First-principles data

| compound | space group | system | measured | method | remark | result |
|---|---|---|---|---|---|---|
| Ba2SrScO6 | Fm-3m | at 2 GPa | - | SevenNet-l3i5 (machine-learned potential) | - | cell volume per atom 17.1 Å³ per atom |
| orthorhombic Ni5B2 | Cmmm, no. 65 | spins alternating (100) planes | - | DFT-r2SCAN | doubtful: a label or description may not fit the structure that was computed | DOS within ~0.4 eV of EF 0.688 states/eV per atom; max. atomic spin moment ms 0.787 μB; relative energy E_rel (FM-initialized state taken as zero) 2.26 meV per Ni atom |
| tetragonal Sc3RhCo2 | I4/mmm, no. 139 | at 4.5 GPa | - | DFT-r2SCAN | - | calculated band gap 0.00 eV |
| trigonal Fe3Co4Si2 | P-3m1, no. 164 | - | - | DFT-r2SCAN | doubtful: it includes the strain energy of another functional's geometry | enthalpy of formation -0.33 eV atom⁻¹ |
| monoclinic Rb2LiI3Br6 | C2/m, no. 12 | - | - | DFT-PBEsol | doubtful | harmonic mean of the directional hole effective masses 1.565 m_0 |
| Pb2HfSnO6 | Fm-3m | - | - | GW (G0W0@HSE06) | - | calculated minimum direct energy gap 3.470 eV |
| hexagonal CaPtO3 | P6_3mc, no. 186 | - | - | DFT-HSE06 | - | enthalpy of formation -1.43 eV atom⁻¹ |
| tetragonal KAu2P | I-42d, no. 122 | +1.5% biaxial strain in the (001) plane | - | DFT-PBEsol | - | conduction-band effective mass 0.13 m_0 |
| A15 Nb3In | - | -2% biaxial strain in the (001) plane | unstrained Nb3In (Pm-3n): band gap = 0 eV (a metal, no gap) | DFT-HSE06 | - | calculated band gap 0.00 eV |
| cubic Cu9Se8 | Fm-3m, no. 225 | - | - | DFT-PBEsol | - | enthalpy of formation -0.11 eV atom⁻¹ |
| cubic TiIrRhCd | F-43m, no. 216 | - | - | DFT-HSE06 | - | calculated band gap 0.00 eV |
| monoclinic HfZr2PdNi3Sb4 | Pm, no. 6 | -1.6% biaxial strain in the (001) plane | - | DFT-PBEsol | - | DOS within ~0.4 eV of EF 0.495 states/eV per atom; E_strained − E_unstrained 5.337 meV atom⁻¹; half-trace of the in-plane stress tensor (compression negative) -2.832 GPa |